Simulation summary

With r²SCAN+U, we obtain for FeTi₂O₆ [No. 113] (remark: the magnetic order is undecided) a net magnetic moment of 0.44 μB/atom.

Calculations on SrBC2Cl [P1] with r²SCAN yield a volume of 17.6 Å³/atom.

With HSE06, we obtain for Zn3As2 [P42/nmc] a calculated least direct gap of 0.70 eV, a density of 5.58 g/cm³ and an energy above competing phases of 16 meV/atom. Experimentally, Zn3As2 (I41/acd) has a band gap of 1.0 eV. Experimentally, Zn3As2 (tetragonal) has a density of 5.528 g/cm³.

Calculations on Ho₃Pd₈Te₄ [No. 221] with r²SCAN yield a formation energy of -0.70 eV/atom.

Calculations on Cs4Cd2TeSe3 [Cm] with r²SCAN+rVV10 yield a density of 4.71 g/cm³, an energy above competing phases of 6 meV/atom and a cohesive energy of 2.83 eV/atom.

With r²SCAN+U, we obtain for K₅Ti₃O₈ [No. 2] a density of 2.26 g/cm³ and an energy above competing phases of 109 meV/atom.

Calculations on Ni₅Ga₃Sn₂ [No. 63] with r²SCAN yield a density of 8.72 g/cm³, an energy above competing phases of 19 meV/atom, a cohesive energy of 4.13 eV/atom and a states at Fermi level of 0.39 per eV per atom.

With r²SCAN+rVV10, we obtain for Tl₂WSe₄ [No. 62] a formation energy of -0.43 eV/atom.

Calculations on CsMnCrSe2 [I-4m2] with r²SCAN yield a density of 4.98 g/cm³, an energy above competing phases of 23 meV/atom and a cohesive energy of 3.51 eV/atom.

With r²SCAN, we obtain for Na₅Ru₂P₂ [No. 139] a bulk modulus of 24 GPa.

With r²SCAN, we obtain for MoFeBe [No. 63] a shear modulus of 115 GPa and a Young's modulus of 292 GPa.

Calculations on Cs₃EuBr₃Cl₂ [No. 7] with PBE yield a density of 3.00 g/cm³, an energy above competing phases of 83 meV/atom and a cohesive energy of 3.17 eV/atom.

Calculations on BaPt(CN)₄ [No. 12] with HSE06 yield a calculated band gap of 4.98 eV.

Calculations on Rb₂MnCl₄ [No. 139] with PBE yield a largest atomic moment of 4.29 μB, a magnetisation of 0.00 T and a lead of parallel spins over the best other order of -74 meV per magnetic atom. In experiments on Rb2MnCl4 (I4/mmm), the ordered moment is 4.4 μB (tetragonal, for Mn, 4.2 K).

With rVV10, we obtain for SiHBr₃·H₂O [No. 1] a density of 2.94 g/cm³.

With PBE, we obtain for NpB₂C [No. 166] a density of 10.22 g/cm³, an energy above competing phases of 32 meV/atom, a cohesive energy of 6.67 eV/atom and a states at Fermi level of 1.10 per eV per atom.